First-principles data

Compound	Symmetry	Case	Functional	Remark	Highest optical phonon frequency at Γ [1/cm]	experiment
InAl2As3	P3m1	+2.4% uniaxial strain along [0001], other dimensions held	DFT (PBEsol)	without LO-TO splitting	349	-
zinc tin antimonide (ZnSnSb$_2$)	P$\bar{4}$m2	-	PET-OMat-S (machine-learned potential)	without LO-TO splitting	185	-
zirconium diboride (ZrB$_2$)	P6/mmm	using the TaB$_2$ cell parameters	DFT (PBEsol)	without LO-TO splitting	863	-
Al1 As3 Ga2	Imm2	+1.6% biaxial (001) strain at constant perpendicular cell length	GFN1-xTB (tight binding)	without LO-TO splitting	306	-
magnesium tin nitride (MgSnN$_2$)	R3m	+3% biaxial (11$\bar{2}$0) strain at constant perpendicular cell length	PET-MAD-S 1.6 (machine-learned potential)	without LO-TO splitting	661	-
NiAs-type palladium antimonide	-	-	DFT (PBEsol)	without LO-TO splitting	205	-
beta-molybdenum digermanide	-	-	SevenNet-l3i5 (machine-learned potential)	without LO-TO splitting	263	-
C2 Ti1 V1	P4/mmm	-	MACE-MPA-0 (machine-learned potential)	without LO-TO splitting	607	-
Cs2YAsSe	P-6m2	-	SevenNet-l3i5+D3(BJ) (machine-learned potential)	without LO-TO splitting	230	-
1T-platinum(IV) sulfide	P$\bar{3}$m1	-1.2% biaxial strain parallel to (0001)	rev-vdW-DF2	without LO-TO splitting	331	PtS2 (P-3m1): highest zone-centre phonon 343 cm⁻¹ (film, Raman)
ditantalum silicide (Ta$_2$Si)	I4/mcm	+1% biaxial strain parallel to (100)	MACE-MPA-0 (machine-learned potential)	without LO-TO splitting	369	-
manganese diboride (MnB$_2$)	P6/mmm	-2.4% biaxial strain parallel to (11$\bar{2}$0)	DFT (r2SCAN)	not the ground state; doubtful; without LO-TO splitting	746	-
ordered In$_{0.5}$Sc$_{0.5}$N	P3m1	-	DFT (r2SCAN)	without LO-TO splitting	570	-
Al1 In3 P2 Sb2	Amm2	-	DFT (r2SCAN)	without LO-TO splitting	353	-
As2 Ga2 In1 Sb1	P3m1	-	optB88-vdW	without LO-TO splitting	239	-
PdNiSi4	R-3m	-	PET-OMat-S (machine-learned potential)	doubtful: it relaxed to a cell whose proportions differ from the given one's by over 8%; without LO-TO splitting	336	-